DFT results

crystal  space group  case  theory  result  lab value
NaCuSe2  Pnnm  -  r2SCAN meta-GGA  mean atomic volume 22.6 Å^3/atom  -
V3O7(OH)  P21/m  -  the RPA on the volume (on r2SCAN's orbitals)  volume in the random-phase approximation 11.27 Å^3/atom  -
MnNbF6  Fm-3m  -  r2SCAN+U  computed energy band gap 0.68 eV  -
Bi2FeO6  P321  -  r2SCAN meta-GGA  formation energy per atom -1.20 eV atom⁻¹  -
Cd2Ga2Se5  P21  -  r2SCAN+rVV10  shear modulus μ 20 GPa; modulus of elasticity in tension 50 GPa  -
ScGa7N8  Cm  -  r2SCAN meta-GGA  density 5.70 g/cm3; energy relative to competing phases 71 meV atom⁻¹; atomisation energy per atom 4.66 eV atom⁻¹  -
Sc2Co  I4/mcm  -  r2SCAN meta-GGA  density 4.40 g/cm3; energy relative to competing phases 63 meV atom⁻¹; N(EF) 0.97 per eV per atom  -
double perovskite Sr2YNbO6  -  -  r2SCAN meta-GGA  mean atomic volume 14.1 Å^3/atom  volume 14.05 Å³/atom (293 K, diffraction)
Fe5Co  Cmmm  (120) surface  r2SCAN meta-GGA  surface energy γ 2.67 J m⁻²  -
ZnCrO(PO4)  C2/c  -  HSE06 hybrid DFT  computed energy band gap 4.23 eV  -
Li5TlCl8  Cmmm  -  HSE06 hybrid DFT  computed energy band gap 3.65 eV  -
perovskite KZnF3  Pm-3m  -  an optimally tuned hybrid with spin-orbit coupling  computed energy band gap 9.47 eV  -
Cd2Sn2As3N  C2  (001) surface  r2SCAN meta-GGA  valence band maximum below the vacuum level 5.06 eV  -
LiCuPO4  I-4  -  r2SCAN+U  computed smallest direct gap 2.26 eV  -
AgMg2InTe4  I-42m  -  HSE06 hybrid DFT  computed energy band gap 2.01 eV  -
Bi2Sn2S5  P-3m1  (0001) surface  r2SCAN+rVV10  surface energy γ 0.14 J m⁻²  -
Li2SnGeS4(101)  I-42m  -  r2SCAN meta-GGA  surface energy γ 0.28 J m⁻²  -
Mg2Cd3TeS4(530)  Cmc2_1  -  r2SCAN meta-GGA  surface energy γ 0.44 J m⁻²  -
Ba2MgC6O6N6(01-15)  R-3  -  r2SCAN meta-GGA  surface energy γ 0.45 J m⁻²  -
Li3Pd4Bi  Pmma  -  the RPA on the bulk modulus (on r2SCAN's orbitals)  random phase approximation (RPA) bulk modulus B 88.6 GPa  -
Bi2TeS2  R-3m  -  r2SCAN+rVV10  shear modulus μ 19 GPa; modulus of elasticity in tension 48 GPa  -
A15 Ti3Hg(321)  Pm-3n  -  r2SCAN meta-GGA  surface energy γ 2.00 J m⁻²  -
FeAl6Sn2  P-62m  -  r2SCAN meta-GGA  mean atomic volume 18.3 Å^3/atom  -
SrIn2O4(410)  Pnma  -  r2SCAN meta-GGA  surface energy γ 1.26 J m⁻²  -